DFT results

r²SCAN gives Ag₂BaTl (No. 194) a mean atomic volume of 29.3 Å^3/atom.
r²SCAN+rVV10 predicts that RbInZrBr6 (R3) has a mean atomic volume of 32.6 Å^3/atom.
r²SCAN+rVV10 predicts that CuLaPbSSe₂ (No. 63) has a mean atomic volume of 24.6 Å^3/atom.
HSE06 gives CCa₃Te (No. 221) a mean atomic volume of 25.3 Å^3/atom.
r²SCAN+rVV10 gives As₂PtSi₄ (No. 8) a mean atomic volume of 18.4 Å^3/atom.
r²SCAN gives MgNi₂Si (No. 225) a mean atomic volume of 11.8 Å^3/atom.
optB86b-vdW predicts that AlBi₂InSe₆ (No. 8) has a mean atomic volume of 28.6 Å^3/atom.
r²SCAN gives CsF₇Sb₂ (No. 5) (NSP calculation) a mean atomic volume of 20.0 Å^3/atom. Measurements on CsF7Sb2 (C2/c) find a volume of 18.58 Å³/atom (diffraction).
vdW-DF3-opt2 gives CaCl₃Ga (No. 148) a mean atomic volume of 28.8 Å^3/atom.
HSE06 gives CdGeO₅Si (No. 4) a mean atomic volume of 15.2 Å^3/atom.
r²SCAN predicts that Hg₂ILiS₂ (No. 36) has a mean atomic volume of 27.8 Å^3/atom.
GGA-PBEsol gives CuGeH₂Nb₄ (No. 97) a mean atomic volume of 12.7 Å^3/atom.